DFT results

formula & symmetry & system & experimental value & theory & theoretical band gap [eV] \\
\hline
BaInSb (100) surface & Pnma & 8.2 Å film & - & mBEEF & 0.00 \\
MgY4In3 & I4/mmm & (100) surface, 7.9 Å film & - & PBEsol & 0.00 \\
AuAg2In & I4/mmm & - & - & r²SCAN+SOC & 0.00 \\
CsRbMgCrH6 & P3m1 & - & - & HSE06 & 2.00 \\
SnGe2 (001) surface & Imma & 9.0 Å film, hydrogen-capped & - & HSE06 & 0.87 \\
Mg4Au3Cu & R-3m & (11-20) surface, 11.4 Å film & - & BEEF-vdW & 0.00 \\
TiMo2Al2 & - & (100) film, about 10 Å thick (on the ordered crystal's own axes), with Co for the outermost Al & - & PBEsol & 0.00 \\
CrZrTaC3 & Imm2 & - & - & HSE06 & 0.00 \\
SrPtIn & - & (001) film, about 14 Å thick (on the ordered crystal's own axes), with Cu for the outermost Pt & - & HISS & 0.00 \\
scandium nickel borocarbide (ScNi2B2C) & - & thin (100)-oriented layer, about 8 Å thick (on the ordered crystal's own axes), with Co for the outermost Ni & - & HSE06 & 0.00 \\
iron (Fe) & Fm-3m & (111) slab, 5.9 Å film & bulk Fe (phase not stated): band gap = 0 eV (a metal, no gap) & PBEsol & 0.00 \\
Sc4Pt2AuAg (11-20) surface & R-3m & 11.7 Å film & - & HSE06 & 0.00 \\
germanium monosulfide (GeS) & R3m & (11-20) slab, 9.4 Å film & bulk GeS (Pnma): band gap = 1.59 eV (single crystal, room-temperature absorption) & HSE06@PBE & 1.06 \\
Pd2ZrSi2 & I4/mmm & - & - & HSE06 & 0.00 \\
Mg3RhAg2 & P4/mmm & - & - & MS1 & 0.00 \\
ScCuSe2 (110) surface & C2/m & 11.1 Å film & - & HSE12s & 2.11 \\
Au8Ge (110) surface & I4/mmm & 6.2 Å film & - & PBEsol & 0.00 \\
W6Ag & C2/m & (001) surface, 10.5 Å film & - & optB88-vdW & 0.00 \\
BaIrGa2 (10-10) surface & P63/mmc & 7.4 Å film & - & HSE06 & 0.00 \\
BaSnS3 (010) surface & Pnma & 5.9 Å film & - & HSE06 & 2.88 \\
Mg6RhBi2 (10-10) surface & P-62m & 21.1 Å film & - & HSE03 & 0.00 \\
Sc4FeCo3 (100) surface & I4/mmm & 6.5 Å film & - & HISS & 0.00 \\
Ta4Pt5Zn (101) surface & P4/mmm & 8.3 Å film & - & PBEsol & 0.00 \\
IrCo5Ni (100) surface & I4mm & 3.8 Å film & - & HSE06 & 0.00 \\